Simulation summary

Compound, Symmetry, Theory, Volume [Å³/atom], measured
InSiAsO6, "P-31c, No. 163", HSE06 hybrid DFT, 9.9, -
elpasolite LaNaCs2F6, -, r2SCAN meta-GGA, 19.8, -
K3Mn2H2F5, Immm, r2SCAN+rVV10, 14.4, -
Ba3Si2Te6, "R-3c, No. 167", HSE06 hybrid DFT, 39.4, -
In2MgAs2, "P63/mmc, No. 194", HSE06 hybrid DFT, 24.8, -
ThMg16Si7O32, "I-42m, No. 121", r2SCAN0, 9.6, -
BiTa7O19, P-6c2, r2SCAN meta-GGA, 12.5, volume 12.43 Å³/atom (diffraction)
Rh4GaGeAs2, P1, r2SCAN+rVV10, 15.1, -
LaYGaN3, C2/c, r2SCAN+rVV10, 14.4, -
SnBa3Si2O8, "P-3m1, No. 164", r2SCAN meta-GGA, 15.9, -
Li2Cr2O7, P21/c, r2SCAN+rVV10, 11.2, -
GaAl2N3, Cmc21, r2SCAN+rVV10, 10.7, -
GaInCaO4, "Pnma, No. 62", r2SCAN meta-GGA, 13.7, -
InAlB2O6, "R-3, No. 148", HSE06 hybrid DFT, 9.1, -
Ir2Ca, "P63/mmc, No. 194", r2SCAN meta-GGA, 17.7, -
Rh2SrP4, "I4/mmm, No. 139", r2SCAN meta-GGA, 18.4, -
WTaSi, "P-62m, No. 189", r2SCAN meta-GGA, 15.3, -
SnPd2Ge, "P21/m, No. 11", r2SCAN meta-GGA, 17.9, -
Bi16Cu4Ni12Co2Mg7Li4, "R-3m, No. 166", r2SCAN meta-GGA, 19.8, -
Ta3Sc2N7, "C2/m, No. 12", r2SCAN meta-GGA, 14.8, -
Sr3GeN3, R-3, r2SCAN meta-GGA, 18.9, -
Al2Zn2Se5, "P21, No. 4", HSEsol, 23.5, -
Al4GaInTe6, "Cm, No. 8", HSE06+D3, 30.1, -
CdP8N14, Cmce, r2SCAN+rVV10, 10.9, -